{"compound": "YCa2C6", "space_group": "C2/m", "method": "r2SCAN", "volume [Å³/atom]": 15.1}
{"compound": "LaSrAsS", "space_group": "F-43m", "method": "r2SCAN", "volume [Å³/atom]": 29.1}
{"compound": "Zn17Na2", "space_group": "R-3m", "method": "PBEsol", "volume [Å³/atom]": 15.5}
{"compound": "LaSr2O3", "space_group": "Immm", "method": "r2SCAN", "volume [Å³/atom]": 17.1}
{"compound": "Pd3RhSr2Ge4", "space_group": "P-4m2", "method": "r2SCAN", "volume [Å³/atom]": 19.6}
{"compound": "CuBiPbTe3", "space_group": "Pnma", "method": "HSE06", "volume [Å³/atom]": 30.8}
{"compound": "Ni3NaO6", "space_group": "C2/m", "method": "r2SCAN+U", "volume [Å³/atom]": 11.2}
{"compound": "NiSr3O4", "space_group": "Pmmm", "method": "r2SCAN+U", "volume [Å³/atom]": 14.9}
{"compound": "AlB2N3", "space_group": "Imm2", "method": "HSE06", "volume [Å³/atom]": 7.2}
{"compound": "NbCoSn", "space_group": "F-43m", "expt.": "volume 17.57 Å³/atom (diffraction)", "method": "r2SCAN", "volume [Å³/atom]": 17.4}
{"compound": "MnSiN2", "space_group": "I-42d", "expt.": "MnSiN2 (Pna21): volume 10.89 Å³/atom (diffraction)", "method": "r2SCAN", "volume [Å³/atom]": 10.6}
{"compound": "In6AsP5", "space_group": "P31m", "method": "r2SCAN+rVV10", "volume [Å³/atom]": 25.9}